MoSeS (space group Pnnm) by HSE06 -> calculated band gap 1.6 eV; vs lab value: MoSeS (P3m1): band gap 1.96 eV (film, 1 layer, 13 K, scanning tunnelling spectroscopy)
CsSe4S5 (space group P-1) by HSE06 -> calculated band gap 1.3 eV
Sn8Ni7Mg9(111) (space group F-43m), spin polarisation off by r²SCAN -> surface energy 0.9 J/m2
Hf5TlB8Bi (space group P3m1) by PBEsol -> shear modulus 84 GPa, Young's modulus 206 GPa
NbAl (space group Cmmm), (111) surface by r²SCAN -> work function 4.5 eV
stishovite (SiO2) by r²SCAN0 -> calculated band gap 9.5 eV; vs lab value: optical gap 8.75 eV (single crystal, 290 K, optical absorption threshold)
Sr2Si5N8 (space group Cc) by HSE06 -> calculated band gap 4.5 eV; vs lab value: Sr2Si5N8 (Pmn21): optical gap 4.4 eV (approximate, reflection spectrum)
Be13C5N2 (space group P4/mmm) by r²SCAN -> energy of formation -0.5 eV/atom